Computed values

Crystal	Symmetry	System	Functional	Remark	Result	experiment
ZnGaAlO₄	I4̄	-	HISS	-	volume 12.3 Å^3/atom	-
Cu₅Al	F4̄3m	-	DFT-r2SCAN	-	volume 12.5 Å^3/atom	-
HgZn₄STe₄	R3m	[11̄00] axis strained uniaxially by -0.5%	DFT-PBEsol	-	lowest zone-center optical phonon frequency (negative if imaginary) 19.42 1/cm	-
lead(II) oxide	P6₃mc	-	vdW-DF2	-	calculated direct gap E_g,dir 1.980 eV	PbO (P4/nmm): smallest direct gap = 2.84 eV (300 K, optical absorption)
BaAg₂SiS₂Te₂	C2	(001) biaxial strain, ε = +0.8%	r²SCAN-L	-	calculated direct gap E_g,dir 1.155 eV	-
Ti2N2O	I4/mmm	-	DFT-PBEsol	-	G_H 44.91 GPa; VRH Young's modulus 124.4 GPa; C11 223.0 GPa; C12 184.8 GPa; C13 137.1 GPa	-
radium selenide	Fm3̄m	constrained to the RaTe lattice	DFT-r2SCAN	without LO-TO splitting	highest optical phonon frequency at Γ 54 1/cm	-
Tl₄H₄TeSe₃	P1	-	SevenNet-l3i5+D3(BJ) (machine-learned potential)	doubtful	G_H 5.23 GPa; VRH Young's modulus 14.43 GPa; highest zone-center phonon frequency of the computed cell 4060 1/cm; energy of mixing ΔE_mix (reference states: TlHSe and TlHTe, both in space group P1̄) 1.704 meV per atom; Poisson's ratio from the Hill-averaged bulk and shear moduli 0.380; isotropic aggregate V_P 2.074 km/s	-
Ga₃AlSb₃As	Pm	-	DFT-PBEsol	-	G_H 30.84 GPa; VRH Young's modulus 77.92 GPa; highest zone-center phonon frequency of the computed cell 328.4 1/cm; energy of mixing ΔE_mix (reference states: Ga₃AlAs₄ and Ga₃AlSb₄, both in space group Pm) 29.24 meV per atom; Poisson's ratio from the Hill-averaged bulk and shear moduli 0.263; empirically predicted hardness H_V 4.657 GPa	-
CaB2GeO6	R-3	-	DFT-PBEsol	-	lowest zone-center optical phonon frequency (negative if imaginary) 180.9 1/cm; average high-frequency dielectric constant 3.362; long-wavelength refractive index n_∞ averaged over polarisation directions 1.833; optical anisotropy Δn (n_e − n_o) -0.139	-
NbCoSi	P6̄2m	-	HISS	doubtful: the average over energy may be far from the value at the Fermi level itself, and can even change the other way	electronic DOS in a window of about ±0.2 eV centered on the Fermi energy 0.337 states/eV per atom	-
NaHg₂AlS₄	I4̄2m	-	DFT-PBEsol	doubtful	average high-frequency dielectric constant 6.710; long-wavelength refractive index n_∞ averaged over polarisation directions 2.591	-
Mg₄Mn₄Si₃Ge	I4mm	[110] axis strained uniaxially by +0.5%	DFT-r2SCAN	not the ground state; doubtful: the cells may be in different spin or electronic states, so their differences needn't come from the stated change	volume 16.4 Å^3/atom	-
Sb₂Ga₂AlN₅	R3m	-	PET-OMat-S (machine-learned potential)	-	C11 224.0 GPa; C12 112.2 GPa; C13 5.93 GPa; C33 56.30 GPa; C44 -57.28 GPa	-
Sr₂IrPtN₂	Pmmm	-	MACE-MPA-0 (machine-learned potential)	without LO-TO splitting	highest optical phonon frequency at Γ 749 1/cm	-
B1 zinc oxide	-	[001] axis strained uniaxially by +1.5%	DFT-r2SCAN	-	volume 9.8 Å^3/atom	unstrained ZnO (P63mc): volume = 11.90 Å³/atom (298 K, diffraction)